rock-salt InN, on the lattice of HfN by GGA-PBE => Debye temperature ΘD from the average sound velocity 557.0 K [lab value: unstrained InN (P63mc): Debye temperature 660 K (calorimetric, fit over narrow temperature range, heat capacity Debye fit)]
ZnS in P3m1, +1.2% biaxial strain in the (0001) plane by Stillinger-Weber (force field) => V/N 20 A^3/atom [lab value: unstrained ZnS (10-layer polytype, P63mc): volume 19.76 Å³/atom (diffraction)]
Li8SiO6 in P63cm, +1.5% shear strain between [11-20] and [1-100] by GGA-PBEsol => total energy per atom referenced to zero strain 0.336 meV/atom, shear component of the stress tensor 0.831 GPa
ordered ScGa0.5Al0.5O3 in Cm, on the lattice of In2GaAlO6 by HSEsol => calculated minimum direct band gap 5.108 eV
In4Ga4SSe7 in P3m1, +1.5% biaxial strain in the (0001) plane, other dimensions held by r2SCAN+D3(BJ) => hole effective mass (harmonic mean over directions) 0.397 m0, total energy per atom referenced to zero strain 3.669 meV/atom, ⟨σ∥⟩ (tension positive) 1.536 GPa
GeF2 in Pnma, -0.75% biaxial strain in the (001) plane by PBE+D3(BJ) => longest Ge bond length in the first coordination shell 1.990 Å, lattice strain perpendicular to the (001) planes 0.634 %
Co4NbTi in R-3m by LAK => electronic density of states near the Fermi level (within about 0.4 eV) 1.279 states/eV per atom
NiO in R-3m, +1% uniaxial strain along [11-20] by GGA-PBEsol => net magnetic moment μ 0.0 μB per atom
ordered Sc0.5Al0.5N in P4/mmm by GGA-PBE => formation energy per atom -1.4 eV atom⁻¹
β-Ti by revPBE => V/N 18 A^3/atom [lab value: volume 17.68 Å³/atom (298 K, diffraction)]
low cristobalite (SiO2), +1.2% biaxial strain in the (001) plane by GGA-PBEsol => static εr 4 [lab value: unstrained SiO2 (cristobalite, P41212): static permittivity 3.81 (ceramic, microwave frequency)]
AgCuAl in P3m1, at 9 GPa by LAK => electronic density of states near the Fermi level (within about 0.2 eV) 0.283 states/eV per atom, mean Fermi speed 9.651 10⁵ m/s
Bi2SnSe4 in Cccm by GGA-PBEsol => V/N 28 A^3/atom
InNaO in P4/mmm by MACE-MPA-0 (machine-learned potential) => Voigt–Reuss–Hill shear modulus 37.93 GPa, aggregate Young's modulus Y (VRH) 94.36 GPa, frequency of the highest optical mode at Γ in the computed cell 376.1 1/cm
InBN2 in P3m1, on the lattice of GaBN2 by GGA-PBEsol => calculated minimum direct band gap 1.516 eV
CoNi3Ge2Si2 in Pm by GGA-PBEsol => V/N 12 A^3/atom